Calculated properties

When monoclinic ordered As2Se0.5S0.5 (space group Pc) (3 GPa) is calculated with rev-vdW-DF2, the mean atomic volume is 20.3 Å³ per atom.
When simple cubic Si is calculated with DFT (PBE), the mean atomic volume is 16.2 Å³ per atom. When Si (Fd-3m) is measured, the volume is 20.02 Å³/atom (298 K, diffraction).
We ran r2SCAN meta-GGA on GaSb (space group R-3m) (at 2 GPa) and found that its H − HWZ is 74.84 meV per atom.
When orthorhombic Cd2Zn3Se4Te (space group Imm2) ((001) in-plane biaxial strain of +1.5%) is calculated with DFT (PBE), the largest Cd–ligand distance in the first coordination shell is 2.819 Å and the out-of-plane strain normal to (001) is -1.836 %.
When β-V2H (space group C2/m) ((001) in-plane biaxial strain of +2%) is calculated with DFT (PBEsol), the length of lattice vector a is 4.467 Å, the b lattice parameter is 2.978 Å, the lattice parameter c is 4.320 Å, the crystallographic density Dx is 5.996 g/cm3, the average nearest-neighbour interatomic distance is 1.775 Å and the shortest V–X distance (X in the first shell) is 1.775 Å. When V2H (C2/m) is measured, a = 4.457, b = 3.002, c = 4.476 Å (powder, 300 K, on the paper's own axes).
We ran PET-OMat-S (machine-learned potential) on tetragonal Cu2ZnZrS4 (copper zinc zirconium sulfide) (space group I-4) and found that its lowest zone-centre optic mode frequency (negative when imaginary) is 67.70 cm⁻¹.
We ran DFT (PBE) on MgEu (space group Pm-3m) (-3% uniaxial strain along [001], other dimensions held) (remark: doubtful) and found that its DOS within ~0.2 eV of EF is 1.615 states/eV per atom and its electron spin polarization in an energy window around EF is 56.58 %.
When orthorhombic CrMoN2 (chromium molybdenum nitride) (space group Pmm2) ((001) in-plane biaxial strain of +1%) is calculated with DFT (PBE), the computed band gap Eg is 0.00 eV.
We ran PET-OMat-S+D3(BJ) (machine-learned potential) on Cd5S3SeTe (space group Imm2) and found that its lowest zone-centre optic mode frequency (negative when imaginary) is 25.82 cm⁻¹.
We ran PBE+D3(BJ) on WMoS2Se2 (space group P-6m2) (remark: without LO-TO splitting) and found that its highest optical phonon frequency at Γ is 424 cm⁻¹.
When trigonal CdPbPCl (space group P3m1) is calculated with RPBE, the computed band gap Eg is 0.00 eV.
When wurtzite Si0.5Ge0.5 is calculated with DFT (PBE), the mean atomic volume is 22.1 Å³ per atom.
When orthorhombic TaAl intermetallic (space group Cmmm) (fixed WAl cell) is calculated with r2SCAN meta-GGA, the average nearest-neighbour interatomic distance is 2.687 Å and the ⟨d⟩ from the Ta site to its 14 NNs is 2.884 Å.
We ran DFT (PBE) on beta-TaNO (space group P2_1/c) (-3.6% axial strain along [001] at fixed cross-section) and found that its hole effective mass (harmonic mean over directions) is 1.252 m0, its elastic strain energy is 22.02 meV per atom and its uniaxial normal stress (compression negative) is -17.62 GPa.
We ran DFT (PBEsol) on monoclinic In2Al2S3Se (space group Pm) ((010) in-plane biaxial strain of -0.75%) and found that its largest Se–ligand distance in the first coordination shell is 2.678 Å and its out-of-plane strain normal to (010) is 0.338 %.
When monoclinic CuGaSSe (space group Cc) ((001) in-plane biaxial strain of +1.5%) is calculated with DFT (PBE) (remark: without LO-TO splitting), the highest optical phonon frequency at Γ is 311 cm⁻¹.
We ran revPBE on a sheet of WS2 (-2% biaxial strain in its plane) and found that its elastic strain energy is 14.15 meV per atom and its mean in-plane stress (σxx + σyy)/2 (negative in compression) is -3.746 N/m.
When RbAlSiO4 (space group P63) is calculated with SevenNet-l3i5 (machine-learned potential), the mean atomic volume is 15.7 Å³ per atom.
We ran DFT (PBEsol) on a sheet of Bi2S3 (+2.4% biaxial strain in its plane) and found that its average nearest-neighbour interatomic distance is 2.784 Å, its geometric thickness (center to center of the outermost atoms) is 6.410 Å, its shortest S–X distance (X in the first shell) is 2.736 Å and its largest S–ligand distance in the first coordination shell is 2.975 Å.
When orthorhombic PbZrO3 (lead zirconium oxide) (space group Amm2) ((001) in-plane biaxial strain of -0.8%) is calculated with LAK, the electron effective mass m* is 0.37 m0.
When cubic PtAg3 intermetallic (space group Pm-3m) is calculated with r2SCAN meta-GGA, the bulk modulus B0 is 136 GPa.
We ran MACE-MPA-0+D3(BJ) (machine-learned potential) on anatase HfO2 (space group I41/amd) and found that its mean atomic volume is 14.1 Å³ per atom. Experimentally, HfO2 (P21/c) has a volume of 11.53 Å³/atom (diffraction).
We ran DFT (PBEsol) on monoclinic ordered GaAs0.8Sb0.2 (space group Cm) (ε_[010] = -1.5%, uniaxial) and found that its mean atomic volume is 23.6 Å³ per atom.
We ran MACE-MPA-0 (machine-learned potential) on rhombohedral ordered Ga1.5Al0.5O3 (space group R32) (ordering with R32 symmetry, 38% of pairs unlike) and found that its mean atomic volume is 9.6 Å³ per atom.